Calculated properties

crystal	symmetry	expt.	functional	remark	result
sphalerite-type CuF	-	-	DFT-PBE	-	lattice parameter a 4.880 Å
La3Si2	P4/mbm	a = 7.87, c = 4.5 Å	revPBE	-	lattice parameter a 7.979 Å; unit cell dimension c 4.478 Å
SnZnLi2Se4	#7	a = 6.685, b = 7.03 Å (single crystal, 296 K, single-crystal X-ray diffraction, on the paper's own axes)	PBE0	-	lattice parameter a 6.736 Å; lattice parameter b 7.076 Å; unit cell dimension c 10.743 Å; angle between the a and c axes 128.80 degrees
spinel Sn3N4	Fd-3m	a = 9.037 Å (powder, neutron diffraction)	DFT (LDA)	-	lattice parameter a 8.972 Å
CrSmO3	#62	a = 5.488, b = 7.626, c = 5.354 Å (powder, X-ray diffraction, on the paper's own axes)	B3LYP	-	lattice parameter a 5.588 Å; lattice parameter b 7.701 Å; unit cell dimension c 5.388 Å
bcc Ta	-	a = 3.303 Å (bcc, bulk)	r²SCAN+D3	-	lattice parameter a 3.290 Å
InBr3	#12	a = 6.646, b = 11.641, c = 6.633 Å (diffraction, on the paper's own axes)	rev-vdW-DF2	-	lattice parameter a 6.770 Å; lattice parameter b 11.719 Å; unit cell dimension c 6.705 Å; angle between the a and c axes 109.16 degrees
β-MnS	-	a = 5.6 Å (β, cF8)	BLYP	-	lattice parameter a 5.582 Å
SnBaS2	#14	a = 6.092, b = 12.162, c = 6.246 Å (monoclinic, P21/c setting, powder XRD, on the paper's own axes)	DFT-r2SCAN	-	lattice parameter a 6.123 Å; lattice parameter b 12.345 Å; unit cell dimension c 6.314 Å; angle between the a and c axes 95.91 degrees
Cr23C6	#225	a = 10.625 Å (cubic, reaction layer in SiC/Cr diffusion bond, X-ray diffraction)	optB86b-vdW	-	lattice parameter a 10.489 Å
orthorhombic NaBF4	-	a = 6.842, b = 6.272, c = 6.795 Å (293 K, synchrotron powder XRD, on the paper's own axes)	DFT-PBE	-	lattice parameter a 6.978 Å; lattice parameter b 6.330 Å; unit cell dimension c 6.965 Å
rock-salt NbC	Fm-3m	a = 4.471 Å (cubic)	PBE0	-	lattice parameter a 4.452 Å
V2Ba2Te2O11	#11	-	PBE+U	-	lattice parameter a 7.669 Å; lattice parameter b 7.779 Å; unit cell dimension c 9.758 Å; angle between the a and c axes 94.06 degrees
Sc2Cu2Sr3O5S2	#139	a = 4.07, c = 26.02 Å (powder X-ray diffraction)	DFT (LDA)	-	lattice parameter a 4.003 Å; unit cell dimension c 25.224 Å
cubic perovskite SnCsCl3	-	a = 5.589 Å (powder XRD)	PBE+D3	-	lattice parameter a 5.563 Å
B2 RuSc	-	a = 3.203 Å (CsCl type)	HSEsol	-	lattice parameter a 3.159 Å
Sn2P2Se6	#14	a = 6.808, b = 7.682, c = 11.667 Å (single crystal, 293 K, single-crystal X-ray diffraction, on the paper's own axes)	BLYP	it relaxed far from the starting structure	lattice parameter a 7.212 Å; lattice parameter b 8.463 Å; unit cell dimension c 12.645 Å; angle between the a and c axes 123.85 degrees
K2MgC2O6	#166	a = 5.155, c = 17.31 Å (298 K, synchrotron powder XRD)	revPBE	-	lattice parameter a 5.264 Å; unit cell dimension c 18.597 Å
Heusler GaMnRu2	-	a = 5.992 Å (L21, 298 K)	DFT-HSE06	-	lattice parameter a 5.983 Å
CuInTe2	I-42d	a = 6.179, c = 12.365 Å (chalcopyrite, 298 K)	optB86b-vdW	-	lattice parameter a 6.244 Å; unit cell dimension c 12.535 Å
marcasite-type RuP2	-	a = 5.117, b = 5.891, c = 2.871 Å (diffraction, on the paper's own axes)	r²SCANh	-	lattice parameter a 5.101 Å; lattice parameter b 5.888 Å; unit cell dimension c 2.880 Å
B1 SrO	-	a = 5.16 Å (rocksalt, 298 K)	r²SCAN+D3	-	lattice parameter a 5.139 Å
defect chalcopyrite HgGa2S4	I-4	a = 5.507, c = 10.23 Å (tetragonal)	AM05	-	lattice parameter a 5.557 Å; unit cell dimension c 10.297 Å
NiLiPO4	#62	a = 10.03, b = 5.847, c = 4.677 Å (olivine, orthorhombic, single crystal, 300 K, Pnma setting, neutron diffraction, on the paper's own axes)	DFT-PBEsol	-	lattice parameter a 9.946 Å; lattice parameter b 5.821 Å; unit cell dimension c 4.666 Å
YAP (AlYO3)	-	a = 5.329, b = 7.37, c = 5.178 Å (single crystal, single-crystal X-ray diffraction, on the paper's own axes)	optB86b-vdW	-	lattice parameter a 5.338 Å; lattice parameter b 7.403 Å; unit cell dimension c 5.193 Å
B1 KF	-	a = 5.35 Å (rock-salt, 298 K)	DFT-r2SCAN	-	lattice parameter a 5.315 Å
NaBH4	#137	a = 4.332 Å (low-temperature tetragonal, below 190 K, X-ray diffraction)	revTPSS	-	lattice parameter a 4.324 Å; unit cell dimension c 5.815 Å
B33 ZrNi	Cmcm	a = 3.262, b = 9.972, c = 4.103 Å (orthorhombic Cmcm, 300 K, powder XRD, on the paper's own axes)	vdW-DF3-opt2	-	lattice parameter a 3.286 Å; lattice parameter b 9.919 Å; unit cell dimension c 4.032 Å
Al20Ti2La	#227	a = 14.771 Å (298 K, diffraction)	PBE0	-	lattice parameter a 14.667 Å
FeB-type LaSi	#62	a = 8.38, b = 3.99, c = 6.02 Å (diffraction, on the paper's own axes)	MS2	-	lattice parameter a 8.437 Å; lattice parameter b 3.974 Å; unit cell dimension c 6.018 Å
InNaSe2	#166	a = 3.972, c = 20.89 Å (powder, X-ray diffraction)	HSEsol	-	lattice parameter a 3.953 Å; unit cell dimension c 20.778 Å
ZnBi2B2O7	#32	a = 10.823, b = 11.016, c = 4.884 Å (293 K, diffraction, on the paper's own axes)	revPBE+D3	-	lattice parameter a 10.870 Å; lattice parameter b 10.991 Å; unit cell dimension c 4.924 Å